First-principles data

AgBiSbTe4 (space group R3m) was studied in r2SCAN+D4, where its V/N equals 31 Å3/atom. Nb₂CuPS₂ (space group P6̄m2, No. 187) was studied in DFT (r2SCAN), where its V/N equals 16 Å3/atom. Within DFT (r2SCAN), YB₃O₆ (yttrium metaborate) (space group Ibam, No. 72) is found to have a V/N of 10 Å3/atom. Within DFT (r2SCAN), Er₄Cu(C₂O₄)₂(HPO₃)₄(OH)·7H₂O (space group P1, No. 1) is found to have a V/N of 10 Å3/atom. Within DFT (r2SCAN), Ba₂YTaO₆ (barium yttrium tantalate) (space group Fm3̄m, No. 225) is found to have a V/N of 15 Å3/atom. AcAlGe (space group Imma) was studied in DFT (r2SCAN), where its V/N equals 27 Å3/atom. WSnSrO₅ (space group Pnma, No. 62) was studied in DFT (r2SCAN), where its V/N equals 14 Å3/atom. Within r2SCAN+rVV10, PtLaP (space group P6₃/mmc, No. 194) is found to have a V/N of 21 Å3/atom. ThPt2 (space group Fd-3m) was studied in DFT (r2SCAN), where its V/N equals 20 Å3/atom. Within DFT (r2SCAN), Al₇Zn₂V₃ (space group P4/mmm, No. 123) is found to have a V/N of 14 Å3/atom. Within DFT (r2SCAN), MAX-phase SnHf₂N is found to have a V/N of 17 Å3/atom. A-type dipraseodymium trioxide was studied in DFT (r2SCAN), where its V/N equals 16 Å3/atom. When Pr2O3 (P321) is measured, the volume is 15.40 Å³/atom (diffraction). Within DFT (r2SCAN), Cu₂ThGe₂ (space group I4/mmm, No. 139) is found to have a V/N of 18 Å3/atom. Within DFT (r2SCAN), Ga₄Cr₂Hf (space group I4/mmm, No. 139) is found to have a V/N of 16 Å3/atom. AlIr₆Rh (space group Fm3̄m, No. 225) was studied in DFT (r2SCAN), where its V/N equals 14 Å3/atom. Within DFT (r2SCAN), Ru₂AcB₂ (space group I4/mmm, No. 139) is found to have a V/N of 17 Å3/atom. Within DFT (r2SCAN), LuGG garnet is found to have a V/N of 11 Å3/atom. Sc₄Ra₅O₁₁ (space group I4/mmm, No. 139) was studied in DFT (r2SCAN), where its V/N equals 17 Å3/atom. InPO₄ (indium orthophosphate) (space group I4₁/amd, No. 141) was studied in DFT (PBEsol), where its V/N equals 11 Å3/atom. Experiment gives InPO4 (Cmcm) a volume of 11.75 Å³/atom (diffraction). Within DFT (r2SCAN), LiNaTe (space group Pnma, No. 62) is found to have a V/N of 24 Å3/atom. As measured, it has a volume of 25.07 Å³/atom (diffraction). Within DFT (r2SCAN), PtY₂O₂ (space group P3̄m1, No. 164) is found to have a V/N of 17 Å3/atom. Within r2SCAN+rVV10, GaAu₂Sc (space group Fm3̄m, No. 225) is found to have a V/N of 17 Å3/atom. Ba4Al5 (space group P63/mmc) was studied in DFT (r2SCAN), where its V/N equals 32 Å3/atom. In₂ZnLi₂O₅ (space group Cm, No. 8) was studied in DFT (r2SCAN), where its V/N equals 11 Å3/atom. HoRuIrSi2 (space group P4/nmm) was studied in DFT (r2SCAN), where its V/N equals 16 Å3/atom. Within DFT (r2SCAN), SbB3O6 (space group C2) is found to have a V/N of 11 Å3/atom. Within r2SCAN+rVV10, LuBa₂LiSi₂ (space group P4̄m2, No. 115) is found to have a V/N of 29 Å3/atom. YbScAu2 (space group Fm-3m) was studied in r2SCAN+rVV10, where its V/N equals 21 Å3/atom. Within DFT (PBEsol), NiB (nickel monoboride) (space group Cmcm, No. 63) is found to have a V/N of 8 Å3/atom. Experiment gives NiB (Cmcm) a volume of 8.02 Å³/atom (diffraction). Mo₄Ru₂BiSe₈ (space group P1̄, No. 2) was studied in r2SCAN+rVV10, where its V/N equals 21 Å3/atom. YSiAs₂F₁₃ (space group P1, No. 1) was studied in DFT (r2SCAN), where its V/N equals 14 Å3/atom. Within DFT (PBE), SrNi4In (space group F-43m) is found to have a V/N of 16 Å3/atom.